crystal  space group  case  method  V/N [A^3/atom]  lab value
cubic MgCdGa₄O₈  F-43m, No. 216  -2% isotropic strain within the (001) plane  GFN1-xTB (tight binding)  11.4  -
LaVO3  Pm-3m  at 2 GPa  PET-OMat-S (machine-learned potential)  12.3  LaVO3 (Pm-3m) at ambient pressure: volume 11.96 Å³/atom (diffraction)
orthorhombic NaAs  P2₁2₁2₁, No. 19  3 GPa  PET-OMat-S (machine-learned potential)  22.5  -
trigonal Ga₂NP  P3m1, No. 156  -  PET-OMat-S (machine-learned potential)  16.1  -
tetragonal BeTeO₄  I-4, No. 82  -  DFT-r2SCAN  14.8  -
ZrGe3O8  C222  -  MACE-MPA-0 (machine-learned potential)  11.9  -
monoclinic CsK₂Gd₃F₁₂  Cm, No. 8  -  PBE+U  16.7  -
cubic LiCu  Pm-3m, No. 221  -  MACE-MPA-0 (machine-learned potential)  12.9  -
CaPd2P2  I4/mmm  -  AM05  16.3  -
tetragonal Ga₅P₄As  I-4, No. 82  -  GFN1-xTB (tight binding)  22.8  -
Sr2ZrPbO6  P4/mmm  -  DFT-PBEsol  14.6  -
AuAg2Sn2  Aea2  -  DFT-PBEsol  21.3  -
B1 lead sulphide  -  -  PET-OMAD-S (machine-learned potential)  25.7  volume 26.15 Å³/atom (diffraction)
Lu2Pt8GaSb  R3m  at 20 GPa  DFT-PBEsol  16.1  -
orthorhombic TaTi₂Al₆  C222, No. 21  -  DFT-PBEsol  16.5  -
trigonal Sn₂PbSeTe₂  P3m1, No. 156  -  DFT-PBEsol  30.2  -